Computed values

At the GGA-PBEsol level, LiCl in P63mc, no. 186 (remark: without LO-TO splitting) shows a highest zone-center phonon of 374 cm-1. Experiment gives LiCl (Fm-3m) a highest zone-centre phonon of 201 cm⁻¹ (film, far-infrared transmission).

At the GGA-PBE level, PbNi2V in Fm-3m, no. 225 shows a formation energy of 0.21 eV/atom.

At the GGA-PBE level, a 2D slab of CuClBr (on the lattice of NiClBr) shows a magnetic moment of 0.30 μB/atom.

At the PBE+D2 level, V3S4Se2 in P-3m1, no. 164 (+0.5% uniaxial strain along [11-20]) shows a largest spin moment on one atom of 0.075 μB.

At the RPBE level, PbMgSe2 in R3m, no. 160 shows an electron effective mass of 0.57 m_e.

According to GGA-PBE, GeSiO4 in Fmmm has an electron effective mass of 0.53 m_e.

According to GGA-PBEsol, Hf2GeSiS2 in P-4m2 has a bulk modulus of 142 GPa.

According to GGA-PBE, LiMn2InTe4 in I-42m has a hole mass (harmonic mean over directions) of 1.306 m_e and a largest spin moment on one atom of 4.008 μB.

According to GGA-PBEsol, Zn6SeS2Te3 in P31m, no. 157 has an elastic Debye temperature of 257.5 K.

At the TPSS level, Al2In5N5Sb2 in R3m, no. 160 (remark: doubtful: it includes the strain energy of another functional's geometry) shows a formation energy of -0.01 eV/atom.

According to HSE06+D3(BJ), 3C-SiC in F-43m has a calculated smallest direct gap of 5.754 eV. When it is measured, the smallest direct gap is 6.0 eV (cubic, 300 K).

At the rSCAN level, antiperovskite Ca3PbO in Pm-3m shows a volume of 22.8 Å³/atom. In the lab, it shows a volume of 22.77 Å³/atom (diffraction).